Simulation summary

Crystal, Symmetry, Case, Method, Remark, Calculated largest energy gap near the Fermi level [eV], experiment
SrAl2O4, Ama2, "N substituting for O (site 1 of 3), 12.5% N", GGA-PBEsol, doubtful, 2.614, undoped SrAl2O4 (P21): band gap 6.5 eV